Calculated properties

3R-TaS2 / optB86b-vdW / V/N 19 Å3/atom; vs measured: TaS2 (Fmm2): volume = 35.06 Å³/atom (diffraction)
V2InN in P63/mmc / r2SCAN meta-GGA / ρ_calc 7.03 g/cm3 / formation energy with respect to competing phases 89 meV per atom / energy of cohesion 4.86 eV/atom / density of states at the Fermi energy 0.25 per eV per atom
Cs4KLiGa2F12 in R-3m / r²SCAN+rVV10 / V/N 17 Å3/atom
Ni4GaGe in Pmc2_1, #26 / r2SCAN meta-GGA / K_0 191 GPa
Mg3Fe4V6O24 in P-1 / r²SCAN+U / modulus of rigidity 46 GPa / modulus of elasticity in tension 120 GPa
Ti6AuZn in Pm-3 / r2SCAN meta-GGA / ρ_calc 7.00 g/cm3 / formation energy with respect to competing phases 10 meV per atom / energy of cohesion 4.38 eV/atom / density of states at the Fermi energy 1.07 per eV per atom
Sr4Nb3O10 in I4/mmm, #139, neutral V_O defect / r2SCAN meta-GGA / net magnetic moment of the vacancy supercell relative to the pristine supercell 0.00 Bohr magnetons
1T-PtS2 in P-3m1 / HSE06 hybrid DFT / calculated minimum direct band gap 1.40 eV
Ca8Nb7VO24(O2)4 in P1, #1 / r2SCAN meta-GGA / ΔE_f -2.8 eV/atom
Li2HfN2 in P-3m1, #164 / r2SCAN meta-GGA / V/N 10 Å3/atom
L10 MnIr in P4/mmm, #123 / r2SCAN meta-GGA / V/N 14 Å3/atom; vs measured: volume = 13.53 Å³/atom (diffraction)
Sr2Pt7ZnP3 in I-4m2, (116) surface / r2SCAN meta-GGA / γ_surf 1.0 J m-2
defect chalcopyrite ZnGa2Te4 in I-4, #82, neutral V_Ga defect / r²SCAN+rVV10 / net magnetic moment of the vacancy supercell relative to the pristine supercell 1 Bohr magnetons
α-Pt2Si, B_i defect / r2SCAN meta-GGA / B–host binding energy for a single guest atom -2.75 eV / ΔV on adding one B atom 17.5 Å³ / change in total magnetization of the cell upon insertion of one B atom 0.00 Bohr magnetons
PdAg40Au15 in P1, #1, isolated Pd solute atom / r2SCAN meta-GGA (remark: with the Pd on Ag) / dopant heat of solution ΔH_sol -0.27 eV / dopant solution enthalpy ΔH_sol at the solid solubility limit 0.04 eV / change in supercell volume induced by a single dopant atom -2.8 Å³ / binding energy E_bind between a dopant atom and a vacancy -0.05 eV
SrGaO(BO3) in Pnma, #62 / HSE06 hybrid DFT / V/N 12 Å3/atom; vs measured: SrGaO(BO3) (Pccn): volume = 14.18 Å³/atom (diffraction)
quadruple perovskite CaCu3Mn4O12, (110) facet / r2SCAN meta-GGA / γ_surf 1.4 J m-2
KCdGe in P2_1/c, #14, (010) facet / r2SCAN meta-GGA / γ_surf 0.4 J m-2
BaMn2Si2O7 in C2/c, #15 / r²SCAN+U / ΔE_f -2.9 eV/atom
Pb23Sn8NbTe32 in Cm, #8 / r²SCAN+rVV10 / V/N 33 Å3/atom
HfTaB3 in Cmcm, (010) surface / r2SCAN meta-GGA / WF 4.2 eV
FePd7 in Fm-3m, (110) surface / r2SCAN meta-GGA / γ_surf 1.8 J m-2
Tl16Hg7PtTe16 in P1 / r²SCAN+rVV10 / net spin moment 0.0 Bohr magnetons per atom
orthorhombic LaLuO3 / a calculation of Ce³⁺'s light (r²SCAN+U ΔSCF and a learned potential's force constants) / Ce³⁺ emission bandwidth at 300 K (each of the two bands) 305 meV